Task: estimate the PBE result for ZrWN2 [Pmm2, no. 25].
Answer: DOS within ~0.2 eV of EF 0.080 states/eV per atom

Task: estimate the PBE result for ordered ZnS0.5Se0.5 [R-3m, no. 166].
Answer: cell volume per atom 18.0 Å³ per atom

Q: What does PBEsol give for VPtSe4 [P-3m1, no. 164]?
A: The magnetic moment is 0.20 μ_B/atom.

Task: estimate the PET-MAD-S 1.6 (machine-learned potential) result for Au5Sn [R32, no. 155].
Answer: ΔHf 0.00 eV per atom
In the lab, Au5Sn (R32) shows a formation enthalpy of -34.8 kJ/mol (ζ′, hcp).

Task: estimate the PBEsol result for In3GaN3As [P3m1, no. 156] (+2% (11-20) biaxial strain, out-of-plane dimension fixed).
Answer: mean nearest-neighbour (NN) spacing 2.210 angstrom, shortest bond length from N to its first coordination sphere 2.122 angstrom and longest N–X distance (X = first-shell neighbor) 2.236 angstrom

Q: What does PBE+D3(BJ) give for wurtzite aluminum antimonide [P6_3mc, no. 186] (-0.75% equibiaxial strain in (0001))?
A: The strain energy is 1.261 meV/atom and the mean in-plane normal stress in the tension-positive convention is -0.934 GPa.

Task: estimate the PBEsol+U result for SrCaTi2O6 [P4/mmm].
Answer: theoretical band gap 2.20 eV

Task: estimate the rSCAN result for SiGe [Imm2].
Answer: theoretical band gap 0.75 eV
Experimentally, Si0.5Ge0.5 (alloy, amorphous) has an optical gap of 1.43 eV (film, hydrogenated a-Si,Ge:H, about 50 at.% Ge, magnetron sputtered, Tauc plot).

Q: What does PBE give for Li6NiCl8 [Fm-3m, no. 225]?
A: The cell volume per atom is 18.0 Å³ per atom.

Q: What does r²SCAN give for Fe2Bi2Pb4O13 [Imm2]?
A: The maximum atom-resolved spin moment is 3.560 Bohr magnetons.

Q: What does MACE-MPA-0 (machine-learned potential) give for Cu3Ni5 [I4/mmm, no. 139]?
A: The cell volume per atom is 11.3 Å³ per atom.

Q: What does HSE06 give for Al2PN [P-4m2]?
A: The theoretical band gap is 0.00 eV.

Q: What does SevenNet-0+D3(BJ) (machine-learned potential) give for AuAlF4 [Cmmm, no. 65]?
A: The cell volume per atom is 14.3 Å³ per atom.

Q: What does PBE give for Au (gold)?
A: The Debye temperature from elastic wave velocities is 132.4 K.
As measured, it has a Debye temperature of 165 K (fcc).

Task: estimate the r²SCAN result for AgBiS2 (silver bismuth sulfide) [R-3m, no. 166] (uniaxial strain ∥ [11-20]: +3.6%, transverse dimensions constant).
Answer: theoretical direct band gap 1.416 eV

Q: What does SevenNet-0+D3(BJ) (machine-learned potential) give for NaCuO [I4/mmm]?
A: The cell volume per atom is 14.7 Å³ per atom.
Measurements on it find a volume of 15.27 Å³/atom (diffraction).

Q: What does LDA give for Ge3N2P2 [P2_1/m, no. 11]?
A: The directionally averaged hole effective mass (harmonic mean) is 0.700 m_e.

Q: What does PBE give for ZrPtGe [F-43m, no. 216]?
A: The cell volume per atom is 19.9 Å³ per atom.
Measurements on ZrPtGe (Pnma) find a volume of 16.91 Å³/atom (295 K, diffraction).

Q: What does MACE-MPA-0 (machine-learned potential) give for Co7FeNi8 [Fmmm, no. 69]?
A: The G_Hill is 111.9 GPa, the modulus of elasticity (Hill average) is 286.8 GPa, the Poisson's ratio (Voigt–Reuss–Hill average) is 0.281, the polycrystalline longitudinal sound velocity is 6.454 km/s, the isotropic aggregate VS is 3.560 km/s and the Debye temperature from elastic wave velocities is 530.7 K.

Task: estimate the LDA result for Cd2AsCl [P-6m2].
Answer: cell volume per atom 22.8 Å³ per atom

Q: What does PBE+D3(BJ) give for α-quartz SiO2 [P3221]?
A: The ΔHf is -2.69 eV per atom.
In experiments on it, the formation enthalpy is -217 kcal/mol (α-quartz, 298 K).

Task: estimate the Stillinger-Weber (force field) result for ordered Cd0.5Zn0.5Se [P6_3mc, no. 186] (+3% equibiaxial strain in (0001)).
Answer: strain energy 17.60 meV/atom and mean in-plane normal stress in the tension-positive convention 3.632 GPa

Q: What does EAM (force field) give for Mg2Cu3Ag [R-3m]?
A: The cell volume per atom is 16.4 Å³ per atom.

Task: estimate the GFN1-xTB (tight binding) result for Pt [Im-3m].
Answer: total energy with respect to the face-centered cubic phase 10.91 meV/atom